Q: What does GGA-PBEsol give for InScAl3N5 (space group R3m) (+1.2% uniaxial strain along [0001])?
A: The average volume per atom is 12 Å³/atom.

Task: estimate the PET-OMat-S+D3(BJ) (machine-learned potential) result for ordered Mg0.4Cd0.6Te (space group R3m) (-3% biaxial strain in the (10-10) plane).
Answer: average volume per atom 33 Å³/atom

Task: estimate the HISS result for Rh5Ti (space group Cmmm).
Answer: average volume per atom 14 Å³/atom

Task: estimate the DFT-LDA result for AlGaSe5 (space group I-4) (at 2 GPa).
Answer: average volume per atom 22 Å³/atom

Task: estimate the r²SCAN+rVV10 result for 1T-HfS2 (space group P-3m1) (at 2 GPa).
Answer: average volume per atom 21 Å³/atom

Q: What does DFT-LDA give for LiO2Y (space group R-3m)?
A: The average volume per atom is 14 Å³/atom.
Measurements on LiO2Y (P21/c) find a volume of 12.87 Å³/atom (diffraction).

Task: estimate the mBEEF result for Fe3Nb2Sn2 (space group R3m).
Answer: average volume per atom 15 Å³/atom

Task: estimate the HSE result for AlGeP (space group Cm).
Answer: average volume per atom 21 Å³/atom

Task: estimate the r²SCAN+D3(BJ) result for ZnAl2S4 (space group R-3m).
Answer: average volume per atom 20 Å³/atom
Experiment gives ZnAl2S4 (Fd-3m) a volume of 17.88 Å³/atom (diffraction).

Q: What does r²SCAN give for Ga2MnOS3 (space group P1)?
A: The average volume per atom is 20 Å³/atom.

Q: What does PET-OMAD-S (machine-learned potential) give for ordered CdGe0.5Si0.5As2 (space group I-4)?
A: The average volume per atom is 24 Å³/atom.

Q: What does HSE06+D3(BJ) give for ordered SnSSe0.5Te0.5 (space group P3m1) (-1% uniaxial strain along [1-100])?
A: The average volume per atom is 24 Å³/atom.

Task: estimate the GGA-PBEsol result for AlHfPd2 (space group P6_3/mmc).
Answer: average volume per atom 17 Å³/atom

Task: estimate the DFT-LDA result for ordered Sn0.125Ge0.125Si0.75 (space group Pmm2) (at 4 GPa).
Answer: average volume per atom 21 Å³/atom

Task: estimate the r²SCAN result for AlBInP3 (space group Pmn2_1).
Answer: average volume per atom 19 Å³/atom

Q: What does PET-OMAD-S (machine-learned potential) give for AgCd2Nb (space group P4/mmm)?
A: The average volume per atom is 18 Å³/atom.